DFT results

| Formula | Space group | Case | Theory | Remark | Result | lab value |
|---|---|---|---|---|---|---|
| Cd₄SSe₂Te | P3m1 | - | GLLB-SC | - | computed smallest direct gap 0.607 eV | - |
| IrSn₂ | Fm3̄m | at 2 gigapascals | PBEsol | without LO-TO splitting | maximum zone-center phonon frequency (no LO-TO splitting) 157 cm-1 | - |
| InSc2AlN4 | P2/m | - | PBE | without LO-TO splitting | maximum zone-center phonon frequency (no LO-TO splitting) 661 cm-1 | - |
| Mg2SnGeO6 | R3 | - | PBE | - | density 5.140 g/cc; mean NN distance 1.977 Å; cell length a 5.176 Å; cell parameter along the c axis 14.03 Å; ⟨d⟩ from the Sn site to its 6 NNs 2.089 Å | - |
| BiMnO₃ | R3c | - | PBEsol | - | density of electronic states g(E) within roughly 0.2 eV on either side of the Fermi level 0.137 states/eV per atom; spin polarization P close to the Fermi level 97.74 %; max. atomic spin moment m_s 3.634 μB | BiMnO3 (monoclinic perovskite, C2): ordered moment = 3.2 μB (for Mn, 20 K, neutron powder diffraction) |
| HfZrTi₂N₄ | Pmmm | - | PBEsol | - | mean atomic volume 10.7 Å³ per atom | - |
| alpha-FeSO₄ | Cmcm | treated as non-magnetic | PBE | - | cell length a 5.109 Å; cell length b 7.896 Å; cell parameter along the c axis 6.179 Å; density 4.047 g/cc; mean NN distance 1.579 Å | FeSO4 (α, CrVO4 type, Cmcm): density = 3.65 g/cm³ (powder, X-ray density) |
| wurtzite AlSb | P63mc | - | revPBE | - | mean atomic volume 30.6 Å³ per atom | AlSb (F-43m): volume = 28.86 Å³/atom (diffraction) |
| MnCoPdPt | Pmm2 | - | MACE-MPA-0 (machine-learned potential) | not the ground state | VRH shear modulus G 78.29 GPa; Young's modulus (Voigt–Reuss–Hill average) 204.9 GPa; Poisson's ratio (Hill) 0.308; longitudinal wave velocity of the polycrystalline aggregate 4.822 km/s; v_t (polycrystal) 2.538 km/s; Debye temperature from elastic constants 349.0 K | - |
| hexagonal La₂O₃ | P3̄m1 | uniaxially strained by +2% along [11̄00] | PBE0 | - | computed smallest direct gap 6.238 eV | La2O3 (C-form, Ia-3): optical gap = 5.6 eV (film, onset of strong absorption, UV absorption edge) |
| K₂AgF₄ | Cmmm | - | rev-vdW-DF2 | doubtful: it includes the strain energy of another functional's geometry | E_form -2.04 eV/atom | - |
| HfZr₂Ni₃ | Amm2 | - | PBE | - | density of electronic states g(E) within roughly 0.4 eV on either side of the Fermi level 0.788 states/eV per atom | - |
| Co₂TiAl₄ | Cm | - | r²SCAN | - | cell length a 9.161 Å; cell length b 2.849 Å; cell parameter along the c axis 7.133 Å; density 4.886 g/cc; mean NN distance 2.497 Å; conventional unit-cell parameter β 92.54 ° | - |
| epsilon-FeSi-type NiSi | - | +3.6% uniaxial deformation along [111], cell otherwise fixed | PBE | - | density of electronic states g(E) within roughly 0.2 eV on either side of the Fermi level 0.368 states/eV per atom | - |
| CsY₂CuS₄ | Cmcm | - | PBEsol | doubtful | static ε_r 14.7 | - |
| YFeO3 | Pm-3m | - | PET-OMat-S (machine-learned potential) | - | mean atomic volume 11.6 Å³ per atom | YFeO3 (Pnma): volume = 11.19 Å³/atom (diffraction) |
| LuYO3 | P3m1 | - | SevenNet-l3i5 (machine-learned potential) | - | E_form -3.54 eV/atom | - |
| TaNbN₂ | P6̄m2 | - | PET-MAD-S 1.6 (machine-learned potential) | without LO-TO splitting | maximum zone-center phonon frequency (no LO-TO splitting) 819 cm-1 | - |
| BaCaTi₂O₆ | P4/mmm | uniaxially strained by +1.5% along [100] | rigid-ion Morse (force field) | - | E_strain 1.245 meV atom⁻¹; applied uniaxial stress (σ > 0 for tension) 2.157 GPa | - |
| Mo2Se3Te | P-6m2 | P3m1 order with 15% unlike pairs | r2SCAN+D3(BJ) | - | E − E(P3m1 order, 6% unlike pairs) 1.184 meV atom⁻¹ | - |
| RbLiTa2O6 | Fm-3m | - | AM05 | - | electron effective mass 0.38 mₑ | - |
| Ge3Si | R3m | -2.25% biaxial strain in the (0001) plane | LDA | without LO-TO splitting | maximum zone-center phonon frequency (no LO-TO splitting) 420 cm-1 | - |
| Al4P2AsSb | Pmm2 | - | GFN1-xTB (tight binding) | without LO-TO splitting | maximum zone-center phonon frequency (no LO-TO splitting) 409 cm-1 | - |
| Cs₂CdPbBr₆ | Fm3̄m | - | PBEsol | - | electron effective mass 0.26 mₑ | - |
| Sb2Se3 | Pnma | +2% uniaxial strain along [010] | PBE+D3(BJ) | - | cell length a 11.61 Å; cell length b 4.067 Å; cell parameter along the c axis 11.24 Å; density 6.014 g/cc; mean NN distance 2.695 Å; shortest bond length from Se to its first coordination sphere 2.639 Å | Sb2Se3 (Pnma): a = 11.788, b = 3.979, c = 11.635 Å (300 K, powder XRD, on the paper's own axes); unstrained Sb2Se3 (orthorhombic, Pnma): density = 5.81 g/cm³ |
| HfTiSe₄ | R3̄m | - | MACE-MPA-0 (machine-learned potential) | - | E_form -0.91 eV/atom | - |
| InBNSb | Cm | - | rVV10 | - | mean atomic volume 18.8 Å³ per atom | - |
| SiGe | P6̄m2 | +0.8% equibiaxial strain in (101̄0) | Tersoff (force field) | - | lowest ω_opt(Γ) (< 0 if imaginary) 84.42 cm-1 | - |
| Ni₃Pd | Pm3̄m | lattice fixed to that of PdPt₃ | PET-OMat-S (machine-learned potential) | - | K_0 25 GPa | - |
| hexagonal Ge₂Bi₂Te₅ | P3̄m1 | -0.5% equibiaxial strain in (0001) | LDA | - | mean atomic volume 29.0 Å³ per atom | - |
| phi-AgIn₂ | I4/mcm | (001)-plane biaxial strain: +1.6%, cell clamped out of plane | PBEsol | - | computed electronic band gap 0.00 eV | unstrained AgIn2 (C16, I4/mcm): band gap = 0 eV (a metal, no gap) |
| simple cubic Sn | - | - | r²SCAN | - | density of electronic states g(E) within roughly 0.2 eV on either side of the Fermi level 0.549 states/eV per atom; Fermi velocity averaged over the Fermi surface 13.57 10⁵ m/s; VRH shear modulus G 16.79 GPa; Young's modulus (Voigt–Reuss–Hill average) 45.62 GPa; elastic constant C11 124.0 GPa; elastic constant C12 18.41 GPa | Sn (β (tetragonal), I41/amd): shear modulus = 20.6 GPa; Sn (β, I41/amd): Young's modulus = 49.9 GPa (293 K) |